[r2SCAN] CuSi2P3 (Imm2, no. 44), at p = 12 GPa: atomic volume = 16.2 Å³ per atom
[PBEsol] GaP (gallium phosphide) (P63/mmc, no. 194): atomic volume = 16.6 Å³ per atom [observed: GaP (F-43m): volume = 20.24 Å³/atom (diffraction)]
[PBEsol] RbBaCO3F (P-6m2, no. 187): atomic volume = 18.7 Å³ per atom
[PET-OMat-S (machine-learned potential)] InAlSe3 (Cc, no. 9): atomic volume = 28.7 Å³ per atom